Ba₂TiTaO₆ (P4/mmm, #123), ε_biax = -1% in the (001) plane by PBE → cell volume per atom 13.4 Å³ per atom
YSc₂InN₄ (I4̄m2, #119), ε_biax = -0.75% in the (001) plane by optB88-vdW → cell volume per atom 12.7 Å³ per atom
cubic ScN by PET-MAD-S 1.6 (machine-learned potential) → cell volume per atom 11.2 Å³ per atom [measured: volume = 11.39 Å³/atom (diffraction)]
zinc blende GaN, +1.5% [001] uniaxial strain by MACE-MPA-0 (machine-learned potential) → cell volume per atom 11.7 Å³ per atom [measured: unstrained GaN (P63mc): volume = 11.52 Å³/atom (diffraction)]
InTaCl₈ (P2, #3), ε_biax = +0.75% in the (010) plane by PBE+D3(BJ) → cell volume per atom 28.1 Å³ per atom
Zn5Se3Te2 (Imm2), +2% uniaxial strain along [001] by Stillinger-Weber (force field) → cell volume per atom 25.2 Å³ per atom
TiGeO4 (F-43m), at 4.5 GPa by PBEsol → cell volume per atom 22.1 Å³ per atom
VNb₂TaO₈ (P2/m, #10) by MACE-MPA-0 (machine-learned potential) → cell volume per atom 12.1 Å³ per atom
TiO2 (P3121), +0.5% uniaxial strain along [11-20] by GFN1-xTB (tight binding) → cell volume per atom 17.0 Å³ per atom [measured: unstrained TiO2 (P42/mnm): volume = 10.41 Å³/atom (diffraction)]
Ga₃V₃As₈ (P6̄, #174) by LDA (remark: doubtful) → cell volume per atom 21.6 Å³ per atom
L12 NbZn₃ by LDA → cell volume per atom 13.9 Å³ per atom [measured: volume = 15.22 Å³/atom (diffraction)]
ZrSiO₄ (Cmmm, #65), pressure: 6 GPa by PW91 → cell volume per atom 10.3 Å³ per atom [measured: ZrSiO4 (I41/amd) at ambient pressure: volume = 10.90 Å³/atom (diffraction)]
bcc Fe, ε_biax = -2% in the (001) plane by EAM (force field) → cell volume per atom 11.6 Å³ per atom [measured: unstrained Fe (Im-3m): volume = 11.64 Å³/atom (10 K, diffraction)]
GaAlO₃ (Cm, #8), ε_biax = +1% in the (100) plane by PBEsol → cell volume per atom 10.1 Å³ per atom
chalcopyrite BeSiN₂, pressure: 2.5 GPa by PET-OMat-S (machine-learned potential) → cell volume per atom 8.4 Å³ per atom [measured: BeSiN2 (Pna21) at ambient pressure: volume = 8.36 Å³/atom (diffraction)]
KBiSn₂O₆ (Amm2, #38), pressure: 8 GPa by PET-OMAD-S (machine-learned potential) → cell volume per atom 12.9 Å³ per atom
ZrSi2O6 (C222), -1.2% biaxial strain in the (001) plane by PBEsol → cell volume per atom 17.0 Å³ per atom
BaTaIr₆Si₄ (P6/mmm, #191) by PBEsol → cell volume per atom 16.1 Å³ per atom
InGa₃P₃As (Cm, #8), ε_biax = -2% in the (001) plane by PET-OMat-S (machine-learned potential) → cell volume per atom 22.3 Å³ per atom
WTi₃O₈ (Cm, #8), ε_biax = -2.4% in the (001) plane by PBEsol (remark: doubtful: the cell's symmetry or starting geometry may have kept it from a lower structure) → cell volume per atom 11.2 Å³ per atom
B₄N₃As (Pmm2, #25), ε_biax = +1% in the (100) plane by SCAN → cell volume per atom 7.7 Å³ per atom
wurtzite BeO, ε_biax = -1% in the (0001) plane by Tersoff (force field) → cell volume per atom 7.3 Å³ per atom [measured: unstrained BeO (P63mc): volume = 6.90 Å³/atom (diffraction)]
NiAs-type ScTe by PBEsol → cell volume per atom 24.6 Å³ per atom
BeTe (Fm3̄m, #225) by PBE+D3(BJ) → cell volume per atom 18.4 Å³ per atom
Ga4P2AsSb (I-4), +1.6% biaxial strain in the (110) plane by PBEsol → cell volume per atom 23.1 Å³ per atom
rutile IrO₂, pressure: 2 GPa by vdW-DF2 → cell volume per atom 11.5 Å³ per atom [measured: IrO2 (P42/mnm) at ambient pressure: volume = 10.68 Å³/atom (diffraction)]
hexagonal TaB₂ by PBE → cell volume per atom 9.2 Å³ per atom [measured: volume = 8.93 Å³/atom (diffraction)]
Cs₂TiF₆ (P3̄m1, #164), -2.4% [11̄00] uniaxial strain by LDA → cell volume per atom 16.7 Å³ per atom [measured: unstrained Cs2TiF6 (P-3m1): volume = 18.59 Å³/atom (295 K, diffraction)]
Ni2AlAs (Pmc21), +3% biaxial strain in the (100) plane by SevenNet-0 (machine-learned potential) → cell volume per atom 13.6 Å³ per atom
Mg4SeTe3 (P-6m2) by PBEsol → cell volume per atom 24.4 Å³ per atom
InGaAsSb (Pmm2), +1.5% biaxial strain in the (001) plane by PBEsol+D3(BJ) → cell volume per atom 27.8 Å³ per atom
LaSc₂AlN₄ (P2/m, #10) by r2SCAN → cell volume per atom 12.8 Å³ per atom